At the HSE06 hybrid DFT level, PbBr3 (C2/m) (+3.38% shear strain between [100] and [010]) shows a computed band gap of 2.82 eV.

According to HSE06+D3(BJ), HfS2Se2Zr (P1) has a computed band gap of 1.11 eV.

At the HSE06 hybrid DFT level, HfTa2W3 (Amm2) (on the lattice of TiTa2W3) shows a computed band gap of 0.00 eV.

According to DFT-LDA, Sb3ScSe2Te4 (R3m) has a computed band gap of 0.21 eV.

According to HSE06 hybrid DFT, Sc6Bi4SeS (C2/m) has a computed band gap of 0.00 eV.

At the HSE06+D3(BJ) level, Hf4S6Se4V (P3m1) (remark: doubtful: the run may have ended in a false, metastable or unconverged electronic or spin state) shows a computed band gap of 0.00 eV.

According to SCAN0, Sr2AlTaO6 (I4/m) (on the lattice of Sr2AlBiO6) (remark: doubtful) has a computed band gap of 6.18 eV.

At the HSE06+D3(BJ) level, Hf2GeS4Se2 (Cm) shows a computed band gap of 0.88 eV.

At the DD-r2SCANH level, ScS2 (C2/m) shows a computed band gap of 2.48 eV.

According to PBE0, SnSi7 (I-42m) (at 4 GPa) has a computed band gap of 1.55 eV.

According to r2SCAN meta-GGA, AlC3Nb2Ti (R3m) has a computed band gap of 0.00 eV.

According to DFT-LDA, Cd3MgSe4 (P-43m) has a computed band gap of 0.80 eV.

At the r2SCAN meta-GGA level, As3BiIn4 (Amm2) shows a computed band gap of 0.00 eV.

According to r2SCAN meta-GGA, Au2CdGeTe4 (I-42m) (at the lattice parameters of Au2CdSiTe4) has a computed band gap of 0.00 eV.

At the HSE06 hybrid DFT level, CdIrNiPb (F-43m) shows a computed band gap of 0.00 eV.

At the r2SCAN50 level, HP1-SiS2 (P21/c) (at 8 GPa) shows a computed band gap of 5.59 eV.

According to DFT-LDA, Br2ClGa (P1) has a computed band gap of 2.39 eV.

At the MS-PBEl level, CdCrF6In (P312) (at the lattice parameters of MoCdInF6) shows a computed band gap of 2.83 eV.

According to HSE06 hybrid DFT, FHLa2SeTe (Imm2) has a computed band gap of 1.97 eV.

At the DD-RSH-CAM+SOC level, Cl6Na2PbSr (R3) shows a computed band gap of 6.35 eV.

At the r2SCAN meta-GGA level, Mo2NbRu4Si5 (I4/mmm) shows a computed band gap of 0.00 eV.

At the HSE06 hybrid DFT level, NaFeO6I (P312) shows a computed band gap of 3.03 eV.

According to r2SCAN meta-GGA, Rh5Ta3 (Amm2) has a computed band gap of 0.00 eV.

At the rVV10+SOC level, MnSe2V (P-4m2) shows a computed band gap of 0.00 eV.

At the HISS+SOC level, BeAg2TiSe4 (I-4) shows a computed band gap of 2.38 eV.

At the HSE06 hybrid DFT level, CNa (P-62m) shows a computed band gap of 4.35 eV.

According to DFT (PBEsol), Co3Si (P6_3/mmc) (uniaxial [0001] strain of +2.4%) has a computed band gap of 0.00 eV. Experiment gives unstrained Co3Si (phase not stated) a band gap of 0 eV (metallic, no gap).

According to HSE06 hybrid DFT, CaO6Sn2Sr (Imm2) has a computed band gap of 3.78 eV.

According to PBEsol+DMFT, ilmenite LiNbO3 (shear strain of +4.5% between the [1-100] and [11-20] directions) has a computed band gap of 4.98 eV. In the lab, unstrained LiNbO3 (trigonal, R3c) shows a band gap of 4.0 eV.

At the DFT-LDA level, AuPtZn (I4mm) shows a computed band gap of 0.00 eV.

According to HSE06+D3(BJ), S3Zr (P2_1/m) has a computed band gap of 1.90 eV. Experimentally, it has an optical gap of 2.0 eV (rounded literature value).

According to DFT (PBEsol), Y2CuZnAs2O2 (P-4m2) (+2.4% biaxial strain in the (110) plane) has a computed band gap of 0.00 eV.